Cu2FeF4 [P4122] by PBE+U -> net magnetic moment μ 0.00 μB/atom
perovskite-type RbNbO3 [Amm2] by SevenNet-l3i5 (machine-learned potential) -> volume 14.5 Å³/atom [experiment: volume = 13.63 Å³/atom (300 K, diffraction)]
SrSeO₃ [P2₁/m] by r²SCAN+rVV10 -> VRH shear modulus G 33.33 GPa, E_Hill 84.94 GPa, Poisson's ratio νH in the Hill approximation 0.274, vL (polycrystal) 4.746 km/s, transverse wave speed cT in a polycrystalline solid 2.647 km/s
Ca₂CdGeO₅ [Pmm2], +3% [100]/[001] shear strain by DFT-PBE -> energy difference ΔE with respect to the unstrained lattice 0.414 meV atom⁻¹, shear stress 0.224 GPa